Simulation summary

Formula; Space group; Case; Functional; Remark; Result; experiment
Er2Si2O7; C2/m; -; Boltzmann equation in r²SCAN; -; "wave-like tunneling fraction of the lattice thermal conductivity at 300 K from the Boltzmann transport equation with r2SCAN 2.77 %; anisotropy factor κ_lat(max)/κ_lat(min) at T = 300 K from the BTE with the r2SCAN meta-GGA 1.68; minimum over directions of the r2SCAN lattice thermal conductivity (LTC) at 300 K 6.54 W/m·K; r2SCAN BTE mode-averaged phonon linewidth normalized by frequency at 300 K 1.70 %; isotropic average of the lattice thermal conductivity tensor at 300 K (Boltzmann transport, r2SCAN meta-GGA) 8.63 W/m·K"; thermal conductivity = 4.6 W/(m K) (polycrystal, 295 K, steady-state thermoreflectance)
Na3Mn2Cl8; P-1; -; r²SCAN+U+rVV10; the magnetic order is undecided; magnetic moment per atom 0.69 μ_B/atom; -
Ba3CoN3; P6_3/m, No. 176; -; DFT-r2SCAN; -; magnetic moment per atom 0.00 μ_B/atom; -
CoRu3; P63/mmc; (10-10) surface, no spin; DFT (LDA); -; WF 5.23 eV; -
Sr2CdSbP; Cmc21; -; DFT-HSE06; -; calculated min. direct gap 1.03 eV; -
NbW3; Fm-3m; -; r²SCAN+rVV10; -; "shear elastic modulus 130 GPa; elastic modulus 340 GPa"; -
HoFe2Ge2; I4/mmm, No. 139; -; DFT-r2SCAN; -; heat of formation -0.48 eV atom⁻¹; -
Dy2Te4O11; C2/c, No. 15; -; DFT-HSE06; 4f moments left out; magnetic moment per atom 0.00 μ_B/atom; -